Simulation summary

According to PBEsol, Hg₂Cd₈TeS₃Se₆ (Pm, No. 6) has a formation energy of -0.47 eV atom⁻¹.
According to r2SCAN+D3(BJ), Ga substituting for Pt in PtBr2I2 (C2/m) (1 in 5) has an a of 8.336 Å, a cell parameter along the b axis of 9.149 Å, a lattice parameter c of 3.968 Å, a ⟨d⟩ from the doped site to its 6 NNs of 2.696 Å and a volume change per atom of 0.656 %.
According to HSE03, CoGa2Al6 (P-62m) has a theoretical energy band gap of 0.00 eV.
At the r2SCAN level, the (112̄0) surface plane of LaFeO₃ (lanthanum ferrite) (R3̄c, No. 167) (10.9 Å film) shows a net magnetization of 0.82 μB/atom.
According to PBEsol, Lu(Sn) in SnIr (P3̄m1, No. 164) (1 in 18) has an energy of substitution of -0.66 eV.
According to r2SCAN+D3(BJ)-ATM, ScAsS₄ (I4̄, No. 82) has a harmonic mean of the directional hole effective masses of 1.568 m₀.
According to HSE06, SnAg₂RaSe₄(001) (I222, No. 23) (8.5 Å film) has a mean nearest-neighbour distance of 2.650 Å, a geometric slab thickness excluding atomic radii of 7.355 Å and a shortest interatomic distance of 2.501 Å.
According to r2SCAN, Si(As) (4-fold site) in Cu₄AgCa₂As₃ (C222, No. 21) (1 in 9) has a density of states within about 0.4 eV of the Fermi energy of 0.291 states/eV per atom.
According to r2SCAN, Ge(Ga) (5-fold site) in AlGa₃Zn₄Ca₂ (C222, No. 21) (1 in 9) has a density of states within about 0.4 eV of the Fermi energy of 0.291 states/eV per atom.
At the r2SCAN level, ZnCa(110) (Pm3̄m, No. 221) (10.2 Å film) shows a vacuum work function of 3.09 eV.
At the PBEsol level, δ-yttrium dihydride (remark: doubtful) shows a mean atomic volume of 11.4 Å3/atom. Measurements on it find a volume of 12.02 Å³/atom (diffraction).
According to PBEsol, V(Mg)⁰ in MgCu4Sn-type Ni₄PrMg (24-atom cell, from the pure elements) has a ΔE_f of 1.20 eV.